First-principles data

K4MnF6 (R-3c) was studied in r2SCAN+U, where its net spin moment equals 0.45 μB/atom. CaIrO3-type sodium trifluorozincate was studied in DFT-HSE06, where its calculated Eg (direct) equals 6.98 eV and its calculated fundamental gap including spin–orbit effects equals 6.76 eV. Fe3NiSi4 (R3) was studied in DFT-r2SCAN, where its atomic volume equals 10.8 Å3/atom. PtAuSe4 (C2/m) was studied in r2SCAN+rVV10, where its width of the photon-energy range with hyperbolic dispersion equals 0.00 eV and its absorptive part ε2 of the interband dielectric function averaged from 800 to 2500 nm equals 44. Mg2Ni2AuZn5 (P4/mbm) was studied in DFT-r2SCAN, where its E_form equals -0.21 eV per atom. MgHfPdAg (F-43m) was studied in DFT-r2SCAN, where its 5d-projected electron count per Hf site in the occupied bands equals 3.2, its occupied Hf 5d band centre relative to EF equals -2.33 eV, its 4d-projected electron count per Pd site in the occupied bands equals 9.3, its occupied Pd 4d band centre relative to EF equals -3.53 eV, its 4d-projected electron count per Ag site in the occupied bands equals 9.7 and its occupied Ag 4d band centre relative to EF equals -5.72 eV. Within DFT-r2SCAN, Zr3Co5B2 (P4/mbm) is found to have a 4d-projected electron count per Zr site in the occupied bands of 3.1, an occupied Zr 4d band centre relative to EF of -2.64 eV, a 3d-projected electron count per Co site in the occupied bands of 7.8, an occupied Co 3d band centre relative to EF of -2.27 eV, a 2p-projected electron count per B site in the occupied bands of 2.7 and an occupied B 2p band centre relative to EF of -4.11 eV. BaY2F8 (I-42m) was studied in DFT-r2SCAN, where its shortest Y–F distance equals 2.09 Å and its shortest Ba–F distance equals 2.51 Å. Within r2SCAN+rVV10, Gd(OH)2Cl (Pnma) is found to have an atomic volume of 11.9 Å3/atom. When Gd(OH)2Cl (P21/m) is measured, the volume is 12.00 Å³/atom (141 K, diffraction). MnSi(BO3)2 (R-3) was studied in r2SCAN+U, where its effective mass of electrons in the (001) plane equals 10 m_e and its electron effective mass along the c axis equals 8.0 m_e. Within DFT-r2SCAN, Sc2Ir2Ga3 (C2/m) is found to have an unscreened Drude plasma energy of 4.04 eV, a minimum unscreened plasma energy over polarizations of 3.56 eV, a lowest plasmon frequency of 16.56 eV, a solar absorptivity of the opaque material of 46 %, a daylight transmittance of a 10 nm film of 31 % and a width of the photon-energy range with hyperbolic dispersion of 0.00 eV. NaCdVO4 (Cmcm) was studied in DFT-r2SCAN, where its average net Bader charge per Na atom equals 0.89 e, its average net Bader charge per Cd atom equals 1.40 e, its average net Bader charge per V atom equals 2.24 e and its average net Bader charge per O atom equals -1.13 e.